Calculated properties

When Y$_{3}$Au$_{2}$Ga [P4/mmm] is calculated with r2SCAN meta-GGA, the atomic volume is 23.0 Å^3/atom.

We ran r2SCAN meta-GGA on KLi$_{2}$VO$_{4}$ [I-42m] and found that its atomic volume is 12.4 Å^3/atom.

We ran GGA-PBEsol on Mg$_{3}$Tb [Fm-3m] and found that its atomic volume is 24.0 Å^3/atom. Experiment gives it a volume of 24.27 Å³/atom (diffraction).

When MgIrSn [P4/nmm] is calculated with GGA-PBEsol, the atomic volume is 19.2 Å^3/atom.

We ran PET-MAD-S 1.6 (machine-learned potential) on Ta$_{2}$Nb$_{4}$MoW$_{5}$ [Cm] and found that its atomic volume is 16.9 Å^3/atom.

We ran HISS on ZrTi$_{3}$Co$_{2}$Ni$_{2}$Ge$_{4}$ [Pm] and found that its atomic volume is 13.8 Å^3/atom.

We ran PET-OMat-S (machine-learned potential) on Hf$_{4}$VN$_{4}$ [I4/m] and found that its atomic volume is 12.3 Å^3/atom.

When AsSeCl [C2/m] is calculated with PBEsol+D3, the atomic volume is 23.7 Å^3/atom.

When FrRbK$_{2}$BrCl$_{3}$ [Pm] is calculated with GGA-PBEsol, the atomic volume is 36.0 Å^3/atom.

We ran GGA-PBEsol on VMoF$_{6}$ [P4/mmm] (remark: doubtful: two programs disagree under PBEsol) and found that its atomic volume is 15.6 Å^3/atom.

When Zr$_{2}$SO$_{3}$I$_{4}$ [P1] is calculated with HSE06+D3, the atomic volume is 28.6 Å^3/atom.

When Pb$_{3}$Se$_{2}$Te [P-3m1] is calculated with PET-OMat-S (machine-learned potential), the atomic volume is 31.8 Å^3/atom.

When Ti$_{2}$MoCu [Fm-3m] is calculated with r2SCAN meta-GGA, the atomic volume is 14.9 Å^3/atom.

We ran GGA-PBEsol on Ta$_{3}$W$_{4}$Mo$_{2}$ [P-3m1] and found that its atomic volume is 16.1 Å^3/atom.

We ran r2SCAN+rVV10 on molybdenum ditelluride (MoTe$_{2}$) [P-6m2] and found that its atomic volume is 26.6 Å^3/atom. When MoTe2 (P63/mmc) is measured, the volume is 24.96 Å³/atom (diffraction).

We ran GGA-PBEsol on La$_{2}$YIrO$_{7}$ [Ama2] and found that its atomic volume is 13.6 Å^3/atom.

When CaGa$_{2}$P$_{2}$O$_{7}$ [R32] is calculated with MACE-MPA-0 (machine-learned potential), the atomic volume is 15.4 Å^3/atom.

When Fe$_{4}$Co$_{3}$Mn [Pmmm] is calculated with MACE-MPA-0 (machine-learned potential), the atomic volume is 11.5 Å^3/atom.

We ran PET-MAD-S 1.6+D3(BJ) (machine-learned potential) on Pt$_{3}$PdS$_{8}$ [R-3m] and found that its atomic volume is 18.9 Å^3/atom.

When Al3BAsP3 [Cm] is calculated with GGA-PBEsol, the atomic volume is 18.7 Å^3/atom.

When Pt$_{3}$Ga [I4/mcm] is calculated with MACE-MPA-0 (machine-learned potential), the atomic volume is 15.3 Å^3/atom. In experiments on Pt3Ga (P4/mbm), the volume is 14.76 Å³/atom (diffraction).

We ran HSE06 hybrid DFT on TiAg$_{4}$ [Immm] and found that its atomic volume is 17.2 Å^3/atom.

We ran r2SCAN meta-GGA on Cu3Al4 [R-3m] and found that its atomic volume is 13.7 Å^3/atom.

We ran vdW-DF2 on Cr$_{4}$Al$_{5}$ [I4/mmm] and found that its atomic volume is 14.0 Å^3/atom.